| compound | symmetry | system | functional | remark | result | observed |
|---|---|---|---|---|---|---|
| Al3VTi4 | I4/mmm, no. 139 | - | r²SCAN | - | E_f -0.36 eV/atom | - |
| GeSnSTe | R3m, no. 160 | - | PBEsol | doubtful: the gap is so narrow that the bands may be inverted | electron effective mass m* 0.11 m_e | - |
| epsilon-Fe3N | - | spins up-up-down-down | vdW-DF2 | - | density of electronic states g(E) within roughly 0.4 eV on either side of the Fermi level 1.228 states/eV per atom; maximum site-projected spin moment 2.014 Bohr magnetons; energy relative to the FM-initialized state 74.24 meV per Fe atom | Fe3N (P6322): ordered moment = 2 μB (powder, for Fe, SQUID magnetometry) |
| Zn6NiIr | Pmm2, no. 25 | - | r2SCAN+rVV10 | - | density of electronic states g(E) within roughly 0.2 eV on either side of the Fermi level 0.317 states/eV per atom | - |
| Nb2GeSe2 | R-3m, no. 166 | -2.4% uniaxial strain along [1-100] | r2SCAN+D3(BJ) | doubtful: the average over energy may be far from the value at the Fermi level itself, and can even change the other way | density of electronic states g(E) within roughly 0.2 eV on either side of the Fermi level 0.482 states/eV per atom | - |
| Ga2Co | P4/mmm, no. 123 | - | PBEsol | - | E_f -0.31 eV/atom | - |
| Ga3Ni4Mg | R-3m, no. 166 | at 8 GPa | SCAN+rVV10 | - | density of electronic states g(E) within roughly 0.2 eV on either side of the Fermi level 0.422 states/eV per atom | - |
| Fe3Cu4 | R3 | - | MACE-MPA-0 (machine-learned potential) | - | lowest Γ-point phonon frequency excluding acoustic modes (imaginary reported as negative) 120.2 1/cm | - |
| HgLi2SiS3Se | Cm, no. 8 | - | PBEsol | - | E_f -0.83 eV/atom | - |
| InAg2AsS4 | Aem2, no. 39 | - | PBEsol | - | cell volume per atom 23.1 Å^3/atom | - |
| TaRh | Pnma | - | PBEsol | - | density of electronic states g(E) within roughly 0.4 eV on either side of the Fermi level 0.759 states/eV per atom; energy difference ΔE with respect to the Pmma phase 50.17 meV per atom | - |
| C12H8O4S4 | C2221 | - | sX-LDA | - | computed lowest direct bandgap 2.086 eV | - |